DFT results

Formula & Space group & Case & Functional & Result & experiment \\
\hline
In4GaP4Sb & Imm2, No. 44 & - & N12-SX & calculated minimum direct energy gap 0.953 eV & - \\
ilmenite-type ZnSnO3 & - & +3.6% [0001] uniaxial strain & DFT-r2SCAN & calculated band gap 2.16 eV & unstrained ZnSnO3 (R-3): optical gap = 3.7 eV (at an unstated temperature, by optical absorption) \\
K3NaAg2Te3 & Amm2, No. 38 & - & DFT-PBEsol & calculated band gap 0.19 eV & - \\
BaAlSiN3 & P2_1, No. 4 & - & DFT-PBEsol & harmonic mean of the directional hole effective masses 0.930 m0; Hill shear modulus 103.8 GPa; Young's modulus E in the Hill approximation 255.9 GPa; ν_VRH 0.232; polycrystalline longitudinal elastic wave velocity vl 7.619 km s⁻¹ & - \\
Sc3SiC & Pm-3m, No. 221 & - & AM05 & formation enthalpy -0.72 eV per atom & - \\
Mn2FeAl3 & P4/mmm, No. 123 & +4.5% [001]/[110] shear strain & optB86b-vdW & DOS near EF (about ±0.2 eV) 0.727 states/eV per atom; spin polarization near the Fermi level -44.20 %; largest on-site spin moment 2.002 μB & - \\
Ca2SSe & R3m & on the lattice of Sr2SSe & DFT-HSE06 & average nearest-neighbor distance 3.054 Å; Ca-site bond length averaged over the 6 nearest neighbours 3.089 Å & - \\
TiNbO4 & Cmmm, No. 65 & - & DFT-PBEsol & DOS near EF (about ±0.2 eV) 0.574 states/eV per atom & - \\
MnPd2Pb & Fm-3m, No. 225 & - & MACE-MPA-0 (machine-learned potential) & formation enthalpy -0.18 eV per atom & - \\
ScZrRhCu & F-43m, No. 216 & at p = 3 GPa & DFT-r2SCAN & DOS near EF (about ±0.2 eV) 0.678 states/eV per atom; ⟨vF⟩ 4.297 10⁵ m/s & - \\
Fr2CuAgS3O & Cm, No. 8 & - & DFT-HSE06 & V/N 34.9 Å³ per atom & - \\
In3AlAs4 & P3m1, No. 156 & +0.75% (0001) biaxial strain & r²SCAN+D3(BJ)-ATM & strain energy per atom 1.263 meV per atom; mean in-plane stress σ∥ (positive = tensile) 0.999 GPa & - \\